First-principles data

compound & symmetry & system & method & average volume per atom [A^3/atom] & observed \\
\hline
TaSi2 & Cmcm & - & vdW-DF-cx & 14.9 & TaSi2 (P6422): volume 14.47 Å³/atom (diffraction) \\
NbAuAl2 & P4/mmm, tetragonal & biaxially strained by -1% in the (100) plane & r2SCAN+SOC & 15.9 & - \\